Task: estimate the rVV10 result for Br1 Cl1 I1 Rh1 (C2).
Answer: average electron effective mass 0.99 m₀

Q: What does DFT-PBEsol give for Ag6 Ba1 Mg4 Sr1 (P6/mmm) (+1.5% biaxial strain in the (10-10) plane)?
A: The atomic volume is 23.0 Å³/atom.

Q: What does DFT-HSE06 give for Al3 N1 P2 (P63mc) (at 2.5 GPa)?
A: The atomic volume is 16.4 Å³/atom.

Task: estimate the vdW-DF result for Ir2 Mn1 Ru1 V2 (I4mm).
Answer: DOS within ~0.4 eV of EF 1.185 states/eV per atom, spin polarization ratio near the Fermi energy -21.68 % and maximum local spin moment 3.567 μ_B

Task: estimate the DFT-PBEsol result for Al2 As1 In2 Sb3 (R3m).
Answer: GH 24.79 GPa, Hill-averaged Young's modulus 63.97 GPa, single-crystal elastic constant C11 88.06 GPa, single-crystal elastic constant C12 35.44 GPa, single-crystal elastic constant C13 28.68 GPa and single-crystal elastic constant C33 95.04 GPa

Q: What does DFT-PBEsol give for Bi1 Gd2 O2 (I4/mmm) (+2% biaxial strain in the (001) plane)?
A: The atomic volume is 20.7 Å³/atom.

Task: estimate the DFT-HSE06 result for Mg5Se4Te (R3m) (remark: without LO-TO splitting).
Answer: ω_max(Γ) 331 cm⁻¹

Q: What does DFT (LDA) give for zinc-blende SiGe (F-43m)?
A: The atomic volume is 21.1 Å³/atom.

Q: What does MS0 give for Pt3Ag2 (P-3m1)?
A: The atomic volume is 15.4 Å³/atom.

Q: What does DFT-PBEsol give for In2O3 (C2/m) (-3% uniaxial strain along [100])?
A: The energy relative to the unstrained structure is 3.579 meV atom⁻¹ and the uniaxial stress σ (positive in tension) is -3.087 GPa.

Q: What does PET-MAD-S 1.6 (machine-learned potential) give for Au1 Mg1 Pt1 Sc1 (P4mm)?
A: The single-crystal elastic constant C44 is 49.03 GPa, the Poisson's ratio from the Hill-averaged bulk and shear moduli is 0.328, the longitudinal wave speed cL in a polycrystal is 3.590 km/s, the isotropic aggregate VS is 1.816 km/s and the elastic Debye temperature θD is 232.1 K.

Q: What does DFT-r2SCAN give for L10 VPt?
A: The atomic volume is 14.0 Å³/atom.
Experiment gives it a volume of 14.08 Å³/atom (diffraction).

Q: What does DFT-PBEsol give for B1 In3 P4 (Pmm2)?
A: The formation energy is -0.07 eV/atom.

Task: estimate the DD-RSH-CAM result for Ca1 Cl2 I2 Rb2 (I4/mmm) (+1% biaxial strain in the (001) plane).
Answer: calculated Eg 6.80 eV

Q: What does rVV10 give for Cl2 O2 Sc1 V1 (Pmm2)?
A: The DOS within ~0.4 eV of EF is 0.378 states/eV per atom, the spin polarization ratio near the Fermi energy is 99.99 %, the maximum local spin moment is 1.631 μ_B and the ΔH_mix relative to ScOCl (Pmmn) and VOCl (Pmmn) is 18.84 meV atom⁻¹.

Task: estimate the optB86b-vdW result for Pt3 Rh1 (Pm-3m).
Answer: lowest optical-branch frequency at the BZ center (negative for an imaginary mode) 127.2 cm⁻¹

Q: What does SevenNet-0 (machine-learned potential) give for Pt5 Rh1 (C2/m) (+3.6% uniaxial strain along [100], other dimensions held) (remark: without LO-TO splitting)?
A: The ω_max(Γ) is 144 cm⁻¹.

Task: estimate the DFT-HSE06 result for LiVCoAl (F-43m) (-1.2% biaxial strain in the (001) plane).
Answer: lowest optical-branch frequency at the BZ center (negative for an imaginary mode) 227.8 cm⁻¹

Task: estimate the optB86b-vdW result for Be2 Mg1 S2 Se1 (Cc).
Answer: ΔH_mix relative to MgBe2Se3 (Cc) and MgBe2S3 (Cc) 3.742 meV atom⁻¹

Task: estimate the DFT-PBEsol result for In1 Lu1 O8 P2 (I-4m2).
Answer: atomic volume 11.3 Å³/atom

Task: estimate the DFT-HSE06 result for Pd1 Sn1 Y2 (Amm2).
Answer: calculated Eg 0.00 eV

Task: estimate the r²SCAN+D3(BJ) result for Y4AuZn2Al (R-3m).
Answer: DOS within ~0.2 eV of EF 0.583 states/eV per atom

Q: What does DFT-r2SCAN give for S2 Si1 (P3221) (at 1.5 GPa) (remark: without LO-TO splitting)?
A: The ω_max(Γ) is 553 cm⁻¹.
In the lab, S2 Si1 (bulk chain structure of edge-sharing tetrahedra, Ibam) at ambient pressure shows a highest zone-centre phonon of 630 cm⁻¹ (Raman).

Q: What does DFT-PBEsol give for Ca1 F1 H2 Rb1 (P4/mmm) (+1.6% uniaxial strain along [100], other dimensions held)?
A: The low-frequency dielectric constant is 13.7.

Task: estimate the HISS+SOC result for Al1 C1 Hf1 Sc2 (P4/mmm).
Answer: DOS within ~0.4 eV of EF 0.318 states/eV per atom

Task: estimate the DFT-r2SCAN result for Cu4 Si2 Zr3 (P-62m) (on the lattice of Zr3Cu4Ge2) (remark: doubtful).
Answer: basal-plane resistivity due to electron-phonon scattering at 300 K 91.53 μΩ cm, c-axis resistivity due to electron-phonon scattering at 300 K 73.57 μΩ cm, λep 0.401 and mean free path le of conduction electrons at 300 K 4.276 nm

Task: estimate the DFT-r2SCAN result for Cs1 Rb1 S1 (F-43m).
Answer: average electron effective mass 0.36 m₀

Q: What does DFT-PBEsol give for Ga1 V1 Zr1 (I4/mmm)?
A: The single-crystal elastic constant C33 is 268.6 GPa, the single-crystal elastic constant C44 is 90.71 GPa and the Poisson's ratio from the Hill-averaged bulk and shear moduli is 0.293.

Q: What does SevenNet-l3i5 (machine-learned potential) give for Au1 Ga1 Zr1 (F-43m) (+0.75% uniaxial strain along [001])?
A: The atomic volume is 21.3 Å³/atom.

Task: estimate the DFT (LDA) result for B1 CaO (remark: without LO-TO splitting).
Answer: ω_max(Γ) 292 cm⁻¹
Experimentally, it has a highest zone-centre phonon of 311 cm⁻¹.

Task: estimate the DFT-PBEsol result for As2 K1 Ta1 (I-42d) (remark: without LO-TO splitting).
Answer: ω_max(Γ) 296 cm⁻¹

Task: estimate the DFT-HSE06 result for VSi (Pnma) (on the lattice of TiSi).
Answer: DOS within ~0.2 eV of EF 0.587 states/eV per atom